Q: What does DFT-HSE06 give for CFe<sub>2</sub>SnW [P4/mmm]?
A: The ΔH<sub>f</sub> is 0.25 eV per atom.

Task: estimate the SevenNet-0 (machine-learned potential) result for AgO<sub>3</sub>Se [P2<sub>1</sub>/m].
Answer: average volume per atom 13.4 Å3/atom

Q: What does SevenNet-0 (machine-learned potential) give for FeIr<sub>3</sub>Zr<sub>4</sub> [I4/mmm]?
A: The average volume per atom is 17.8 Å3/atom.

Task: estimate the DFT-HSE06 result for IrRhW<sub>6</sub> [Pm-3].
Answer: bulk modulus B<sub>0</sub> 335 GPa

Task: estimate the DFT-PBEsol result for C<sub>2</sub>Cr<sub>3</sub>HfN<sub>2</sub> [R-3m] (remark: not the ground state).
Answer: average nearest-neighbor distance 2.060 angstrom and lattice constant a 3.010 angstrom

Task: estimate the DFT-PBEsol result for Mo<sub>4</sub>Ni<sub>3</sub>Rh<sub>3</sub> [P3m1].
Answer: ΔH<sub>f</sub> 0.11 eV per atom

Q: What does PET-OMat-S (machine-learned potential) give for Ru<sub>8</sub>W [I4/mmm] (remark: without LO-TO splitting)?
A: The highest phonon wavenumber at q = 0 (without LO–TO splitting) is 220 cm⁻¹.

Task: estimate the DFT-PBEsol result for InGa3AsBi3 [Amm2].
Answer: bulk modulus B<sub>0</sub> 44 GPa

Task: estimate the AM05 result for LaMg5 [F-43m] (remark: doubtful: it includes the strain energy of another functional's geometry).
Answer: ΔH<sub>f</sub> -0.01 eV per atom

Q: What does DFT-PBEsol give for Cd<sub>5</sub>MgS<sub>5</sub>Se [Cm]?
A: The theoretical direct gap E<sub>g</sub>,dir is 1.198 eV.

Task: estimate the PET-MAD-S 1.6 (machine-learned potential) result for BiInS<sub>2</sub> [P2/c].
Answer: lowest q = 0 optical phonon frequency ν<sub>opt</sub> (minus sign if imaginary) -57.94 cm⁻¹

Task: estimate the SevenNet-l3i5 (machine-learned potential) result for Ni<sub>4</sub>S<sub>4</sub>Ti [I-42m].
Answer: G<sub>VRH</sub> 21.08 GPa, Young's modulus (Voigt–Reuss–Hill average) 58.58 GPa, C11 105.0 GPa, C12 69.36 GPa, C13 81.23 GPa and C33 132.0 GPa

Q: What does DFT (LDA) give for FeIr2 [C2/m] (spins parallel)?
A: The highest spin magnetic moment among all atomic sites is 1.124 μB.

Q: What does DFT-PBEsol give for La3Pt3Bi4 [I-43d]?
A: The electronic DOS in a window of about ±0.4 eV centered on the Fermi energy is 0.791 states/eV per atom.

Task: estimate the rVV10 result for C<sub>10</sub>H<sub>14</sub>O<sub>4</sub>Pt [P-1] (under 6 GPa pressure) (remark: without LO-TO splitting).
Answer: highest phonon wavenumber at q = 0 (without LO–TO splitting) 3173 cm⁻¹

Task: estimate the SOGGA result for Mo<sub>3</sub>Ru<sub>2</sub>V<sub>4</sub> [P-3m1].
Answer: electronic DOS in a window of about ±0.2 eV centered on the Fermi energy 0.694 states/eV per atom

Q: What does DFT-PBEsol give for Fe<sub>5</sub>Si [P-62m] (under biaxial strain of +1% in the (0001) plane, other dimensions fixed) (remark: doubtful)?
A: The E(ε) − E(0) is 4.184 meV per atom.

Q: What does DFT-HSE06 give for BCdLiN<sub>2</sub> [I-4m2]?
A: The bulk modulus B<sub>0</sub> is 83 GPa.

Task: estimate the DFT-HSE06 result for Ba<sub>2</sub>Lu<sub>2</sub>O<sub>5</sub> [P4/mmm].
Answer: ΔH<sub>f</sub> -3.14 eV per atom

Q: What does DFT-HSE06 give for GdLiS2 [R-3m]?
A: The theoretical band gap E<sub>g</sub> is 2.33 eV.

Task: estimate the DFT-r2SCAN result for CoCuPt<sub>2</sub> [P4/mmm].
Answer: ΔH<sub>f</sub> -0.17 eV per atom

Q: What does DFT-PBEsol give for Cu<sub>5</sub>In<sub>2</sub> [Cccm]?
A: The ΔH<sub>f</sub> is -0.01 eV per atom.

Q: What does SCAN+rVV10 give for ordered Sn<sub>0.6</sub>Si<sub>0.4</sub> [Imma]?
A: The average volume per atom is 28.2 Å3/atom.

Q: What does PBEsol+D3(BJ) give for KLaO<sub>2</sub> [P6<sub>3</sub>/mmc] (under 10 GPa pressure)?
A: The average volume per atom is 15.9 Å3/atom.
Experiment gives KLaO2 (R-3m) at ambient pressure a volume of 18.49 Å³/atom (diffraction).